First-principles data

crystal, symmetry, functional, remark, total magnetic moment per atom [μ_B/atom], lab value
C15 LuRh2, Fd-3m, BEEF-vdW, -, 0.0, -
A15 V3Ge, -, PBEsol, -, 0.0, -
α-CoI2, P-3m1, AM05, it relaxed far from the starting structure, 0.3, -
spinel Cr2NiO4, Fd-3m, r²SCAN+rVV10, in its own antiferromagnetic order, 0.0, "saturation moment per atom 0.0471 μB (spinel, 4 K)"
CeB6, Pm-3m, LAK, in its own antiferromagnetic order, 0.0, -
paramelaconite (Cu4O3), -, SCAN, in its own antiferromagnetic order, 0.0, -
cubanite (Fe2CuS3), Pnma, vdW-DF3-opt2, in its own antiferromagnetic order, 0.0, -
NdFeO3, Pnma, r²SCAN+D4, in its own antiferromagnetic order; 4f moments left out, 0.0, -
Ti2Na2Sb2O, I4/mmm, rev-vdW-DF2, -, 0.0, -
intermetallic ThRh3, Pm-3m, PBEsol, -, 0.0, -
Heusler GaMnRu2, Fm-3m, B3LYP, in its own antiferromagnetic order, 0.0, -
rutile-type FeF2, -, optB88-vdW, in its own antiferromagnetic order, 0.0, "FeF2 (amorphous): saturation moment per atom 1.3 μB (film, approximate; saturated at high field, below 21 K, magnetization)"
EuAuSb (europium gold antimonide), P63/mmc, r²SCAN, -, 2.3, "saturation moment per atom 2.273 μB (single crystal, in a saturating field, in the basal plane, Isothermal magnetization at 2 K)"
RuO2 (ruthenium oxide), P42/mnm, r²SCAN, in its own antiferromagnetic order, 0.0, -
EuTiO3, Pm-3m, B3LYP, in its own antiferromagnetic order, 0.0, "EuTiO3 (I4/mcm): saturation moment per atom 1.386 μB (powder, in a saturating field, 1.3 K, saturation magnetisation above 1.4 T)"
EuLiPSe4, Ama2, AM05, in its own antiferromagnetic order, 0.0, -
FeAl2O4, Fd-3m, r²SCAN+D4, in its own antiferromagnetic order, 0.0, -
α-MnAs, -, r²SCANh, -, 2.0, "saturation moment per atom 1.7 μB (hexagonal NiAs-type, single crystal, 0 K, magnetization)"
Th3Si2 (thorium silicide), P4/mbm, SCAN, -, 0.0, -
Fe3P, I-4, rVV10, -, 1.4, saturation moment per atom 1.35 μB
filled skutterudite Ru4CeP12, -, SCAN, in its own antiferromagnetic order, 0.0, -
intermetallic Ni2VGa, Fm-3m, r²SCANh, -, 0.2, -
Sm2Mn3Sb4S12, C2/m, vdW-DF2, in its own antiferromagnetic order; 4f moments left out, 0.0, -
FeCaSi2O6 hedenbergite, -, MS2, -, 0.0, -